Simulation summary

Compound; Space group; System; Method; Remark; Result; lab value
PtAl2; I4/mmm; -; PET-OMat-S (machine-learned potential); without LO-TO splitting; top zone-centre optical mode 427 cm⁻¹; -
Cd4ZnSe5; I-4m2; -0.8% uniaxial strain along [001]; r²SCAN; -; calculated minimum direct energy gap 1.121 eV; -
tetragonal Zr₂GeSiO₈; P4̄m2; (100) plane strained biaxially by -1.5%; LDA; -; V/N 24 Å³ per atom; -
orthorhombic MgSn₅Se₆; Cmm2; -; LDA; -; formation energy per atom -0.4 eV atom⁻¹; -
rhombohedral InGa₃N₂Sb₂; R3m; -; GGA-PBE; -; V/N 21 Å³ per atom; -
Pd; I4/mmm; -; GGA-PBE; -; V/N 16 Å³ per atom; Pd (Fm-3m): volume 14.75 Å³/atom (diffraction)
monoclinic Li₂TaNbO₆; C2; +1% [001] uniaxial strain; SevenNet-l3i5 (machine-learned potential); -; "ΔE vs. the undeformed cell 0.323 meV atom⁻¹; applied uniaxial stress (σ > 0 for tension) 0.834 GPa"; -
cubic Fe₃Pb; Fm3̄m; -; r²SCAN; -; net magnetic moment μ 2.0 μ_B/atom; -
rhombohedral TaCo₃; R3̄m; (0001) plane strained biaxially by +2.4%; GGA-PBEsol; -; relative change in the (0001) interplanar spacing -1.528 %; -
tetragonal Rb₂MnF₄ (rubidium tetrafluoromanganate(II)); I4/mmm; (001) biaxial strain, ε_∥ = +1.5%, ε_⊥ = 0; PET-OMat-S (machine-learned potential); -; "ΔE vs. the undeformed cell 2.277 meV atom⁻¹; average in-plane stress (tensile positive) 1.253 GPa"; -
hexagonal GdCo₃B₂; P6/mmm; -; r²SCAN; -; "density of states within about 0.2 eV of the Fermi energy 0.397 states/eV per atom; spin polarization around the Fermi energy -18.62 %; largest local spin magnetic moment μ_spin 6.770 μB"; -
monoclinic BaSnS₂; P2₁/c; (010) plane strained biaxially by +1%; GGA-PBEsol; -; calculated minimum direct energy gap 1.753 eV; unstrained BaSnS2 (monoclinic, P21/c): band gap 2.4 eV
CoNiGeSi; Pmc21; -1.5% uniaxial strain along [100]; MACE-MPA-0 (machine-learned potential); -; V/N 13 Å³ per atom; -
trigonal W₂MoN₃; P3m1; -; PW91; doubtful: it includes the strain energy of another functional's geometry; formation energy per atom -0.4 eV atom⁻¹; -
Pt (platinum); -; (001) plane strained biaxially by -0.8%; GGA-PBEsol; -; "density of states within about 0.2 eV of the Fermi energy 1.763 states/eV per atom; ⟨v_F⟩ 4.333 10⁵ m/s; ΔE vs. the undeformed cell 1.702 meV atom⁻¹; average in-plane stress (tensile positive) -2.286 GPa"; -
fcc titanium; -; (110) biaxial strain, ε_∥ = +3%, ε_⊥ = 0; PET-OMat-S (machine-learned potential); -; "ΔE vs. the undeformed cell 17.54 meV atom⁻¹; average in-plane stress (tensile positive) 6.030 GPa"; -